Computed values

compound, space group, system, method, remark, result, experiment
Sb₂SSeI₂, "P2₁/m, #11", under uniaxial strain of -2.4% in the [001] direction, PET-MAD-S 1.6+D3(BJ) (machine-learned potential), -, volume 30.7 Å³ per atom, -
zircon (ZrSiO₄), -, -1.5% (100) biaxial strain, DFT (PBE), -, computed band gap 4.71 eV, "unstrained ZrSiO4 (body-centred tetragonal, I41/amd): band gap 6.5 eV (approximate)"
HfCl3, P-31m, -, MACE-MPA-0 (machine-learned potential), doubtful: it includes the strain energy of another functional's geometry, formation energy -1.79 eV per atom, HfCl3 (phase not stated): formation enthalpy -778 kJ/mol
Ga₂Al₂GeO₈, "C2/m, #12", -, HSE06@PBE, -, computed smallest direct gap 4.921 eV, -
ErGdMn₁₂P₇, "P6̄, #174", -, PBE+U, 4f levels left out, "computed gap between filled and empty bands at the mesh's k-points, which can be wider than the band gap (0 if under 0.1 eV) 0.00 eV", -
Mo2PSe2, R-3m, -, vdW-DF-cx, -, density of states within about 0.2 eV of the Fermi level 0.824 states/eV per atom, -
ZrNbN2, P-6m2, +4.5% uniaxial strain along [11-20], PET-OMat-S (machine-learned potential), -, volume 11.7 Å³ per atom, -
M'-yttrium tantalate, -, under uniaxial strain of +2% in the [010] direction, DFT (PBE), -, volume 12.8 Å³ per atom, unstrained YTaO4 (P2/c): volume 12.22 Å³/atom (diffraction)
CrFeBr₆, -, sheet, revPBE, not the ground state, ionization energy 6.25 eV, -
magnesium sulfide (MgS), "P6₃mc, #186", -, DFT (PBE), -, formation energy -1.42 eV per atom, "MgS (niningerite, Fm-3m): formation enthalpy -348 kJ/mol (298.15 K)"
Ni₂InAs, "Pmn2₁, #31", -, PET-OMat-S (machine-learned potential), without LO-TO splitting, highest zone-center phonon 271 cm⁻¹, -
InAl₄P₅, "R3m, #160", under uniaxial strain of -1% in the [0001] direction, SevenNet-l3i5 (machine-learned potential), -, "energy relative to the unstrained cell 0.938 meV/atom; uniaxial stress, positive in tension -1.367 GPa", -